Computed values

Q: What does HSE06 give for MgTiCdGa [Pmmm] (-1% (010) biaxial strain)?
A: The average DOS within approximately ±0.2 eV of the Fermi level is 0.306 states/eV per atom and the Fermi velocity averaged over the Fermi surface is 6.349 10⁵ m/s.

Q: What does mBEEF give for C₁₂H₁₂S₄ [C2/m] (at a pressure of 4.5 GPa)?
A: The computed energy band gap is 2.0 eV.

Q: What does HSE06 give for Si3Ge5 [R3m] (+1.5% biaxial strain in the (0001) plane)?
A: The computed energy band gap is 0.9 eV.

Task: estimate the MS-B86bl result for zincblende TiC.
Answer: volume per atom 13 Å^3/atom
In experiments on TiC (Fm-3m), the volume is 10.13 Å³/atom (diffraction).

Task: estimate the PBEsol result for fcc Ta.
Answer: ρ_calc 16.50 g/cc, average nearest-neighbor distance ⟨d_NN⟩ 2.953 Å, lattice parameter along the a axis 4.176 Å and average Ta-site bond length (12 nearest neighbors) 2.953 Å
When Ta (Im-3m) is measured, the density is 16.6 g/cm³ (bulk).

Q: What does PET-MAD-S 1.6 (machine-learned potential) give for AlB2-type TaB₂ (+3.6% [112̄0] uniaxial strain) (remark: without LO-TO splitting)?
A: The highest Γ-point phonon frequency is 839 1/cm.

Q: What does SCAN0 give for Na₂CdSnSSe₃ [Cm]?
A: The computed energy band gap is 2.8 eV.

Q: What does r²SCAN give for Sn₅S₂SeTe₂ [R3̄m] (at a pressure of 6 GPa)?
A: The lattice parameter along the a axis is 4.178 Å, the c-axis length is 50.45 Å, the ρ_calc is 6.479 g/cc, the average nearest-neighbor distance ⟨d_NN⟩ is 2.908 Å, the min. Te–1NN distance is 3.056 Å and the first-shell Te bond distance (max.) is 3.057 Å.